DFT results

[hybrid DFT (HSE06)] ordered Ba₁.₅Ca₀.₅Ag₂SeTeF₂ [I4mm], +2.4% biaxial strain in the (001) plane, other dimensions held: calculated bandgap = 1.85 eV
[DD-RSH-CAM] SrHgGeSe₄ [Ama2]: calculated bandgap = 2.38 eV [lab value: band gap 2.42 eV (powder)]
[DFT-PBEsol] Ag₉Cu [C2/m]: DOS within ~0.2 eV of E_F = 0.249 states/eV per atom
[DFT-PBEsol] TiMo5Ir2 [P-4m2]: DOS within ~0.2 eV of E_F = 1.016 states/eV per atom
[DFT (r2SCAN)] SiGe [P63mc]: bulk elastic modulus = 84 GPa
[DFT-PBEsol] Pb4MgS3Se2 [I4mm], +3% shear strain between [100] and [001]: calculated minimum direct band gap = 0.462 eV
[hybrid DFT (HSE06)] V3Ga3Al2 [Pmmm]: DOS within ~0.2 eV of E_F = 0.453 states/eV per atom, shear modulus (VRH average) = 68.91 GPa, E_Hill = 178.4 GPa, Poisson's ratio ν_H in the Hill approximation = 0.294, polycrystalline longitudinal elastic wave velocity v_l = 6.212 km s⁻¹, polycrystalline transverse sound velocity = 3.355 km s⁻¹
[MACE-MPA-0 (machine-learned potential)] AgInTe₂ [P3m1], +0.8% biaxial strain in the (0001) plane: V/N = 35.6 Å3/atom [lab value: unstrained AgInTe2 (I-42d): volume 33.02 Å³/atom (diffraction)]
[DFT (r2SCAN)] BaAgPSe₄ [I4̄], on the lattice of BaAgPS4 (remark: doubtful: it relaxed to a cell whose proportions differ from the given one's by over 8%): directionally averaged hole effective mass (harmonic mean) = 2.820 m0, median energy of optical transitions = 5.168 eV
[SCAN] CaPtO₃ [P6₃/mmc] (remark: doubtful: it includes the strain energy of another functional's geometry): ΔH_f = -1.61 eV atom⁻¹
[DFT (LDA)] pyrite-type PbO₂, +2% uniaxial strain along [111]: V/N = 12.7 Å3/atom [lab value: unstrained PbO2 (P42/mnm): volume 13.88 Å³/atom (diffraction)]
[DFT (r2SCAN)] AgZnTe₂ [Fdd2]: calculated bandgap = 0.00 eV
[SCAN+rVV10] Cu₂ZnPbSe₄ [I4̄2m]: DOS within ~0.2 eV of E_F = 0.276 states/eV per atom
[HSE06+D3] C₂₂H₁₄ [P1̄], at 1 GPa: first-shell C bond distance (max.) = 1.446 Å, volumetric strain = -6.517 %
[DFT (r2SCAN)] Ba₂OTe [P4/nmm]: V/N = 32.3 Å3/atom [lab value: volume 31.49 Å³/atom (200 K, diffraction)]
[DFT-PBEsol] La₂AgAuGa₄ [Amm2]: elastic Debye temperature θ_D = 276.1 K
[hybrid DFT (HSE06)] W16AgAu [C2/m]: DOS within ~0.4 eV of E_F = 0.507 states/eV per atom
[hybrid DFT (HSE06)] ScAg2AsS4 [P2/m]: calculated minimum direct band gap = 1.475 eV, median energy of optical transitions = 4.009 eV
[HSE12] CaIrAl₄Si₂ [P4/mmm]: DOS within ~0.2 eV of E_F = 0.127 states/eV per atom
[CHGNet 0.3.0+D3(BJ) (machine-learned potential)] SbAlCl6 [C2/m], -1% biaxial strain in the (010) plane: E_strain = 0.260 meV atom⁻¹, avg. in-plane stress (+ = tension) = -0.139 GPa
[hybrid DFT (HSE06)] SrZrO3 [Pnma], +2% biaxial strain in the (100) plane: first-shell Sr bond distance (max.) = 2.914 Å, strain perpendicular to the (100) plane = -1.474 %
[hybrid DFT (HSE06)] Pb₃SnTe₄ [C2/m], +1% biaxial strain in the (001) plane: calculated bandgap = 0.85 eV
[HSE06+D3] CS₂ [P4₂/mnm], at 0.5 GPa: calculated minimum direct band gap = 3.843 eV, elastic constant C11 = 6.95 GPa, elastic constant C12 = 7.60 GPa, elastic constant C13 = 4.79 GPa, elastic constant C33 = 8.19 GPa, elastic constant C44 = 1.97 GPa
[DFT (r2SCAN)] ordered In₀.₇₅Al₀.₂₅B₂ [P6/mmm]: ρ_calc = 5.516 g/cc, mean nearest-neighbor separation = 2.100 Å, unit-cell edge length a = 3.068 Å, c-axis length = 16.91 Å, mean distance d_avg of the 12 nearest atoms from the In site = 2.916 Å
[PET-OMat-S (machine-learned potential)] RuFe₃Ga₄ [P4/mmm]: V/N = 12.9 Å3/atom
[DFT (r2SCAN)] HfCo₂NiGe₂ [P4̄m2]: DOS within ~0.2 eV of E_F = 1.029 states/eV per atom
[DFT-PBEsol] Cd₅SnS₅Te [P3m1], on the lattice of Pb5SnS5Te: calculated bandgap = 0.52 eV
[DFT-PBEsol] MnPd₂ [Cmcm] (remark: not the ground state): total magnetic moment per atom = 1.48 μB per atom
[r2SCAN+rVV10] BaAl2B2O7 [Cmcm] (remark: doubtful: it includes the strain energy of another functional's geometry): ΔH_f = -3.15 eV atom⁻¹
[DFT-PBEsol] MnFeGe [Pmmn]: shear modulus (VRH average) = 53.88 GPa, E_Hill = 145.5 GPa, Poisson's ratio ν_H in the Hill approximation = 0.350, polycrystalline longitudinal elastic wave velocity v_l = 5.389 km s⁻¹, polycrystalline transverse sound velocity = 2.586 km s⁻¹, elastic Debye temperature θ_D = 372.0 K
[DFT (r2SCAN)] ZrIr₇ [Fm3̄m]: V/N = 14.9 Å3/atom
[HLE17] LaRu2GeSi [I4mm], +1.5% biaxial strain in the (001) plane: calculated bandgap = 0.00 eV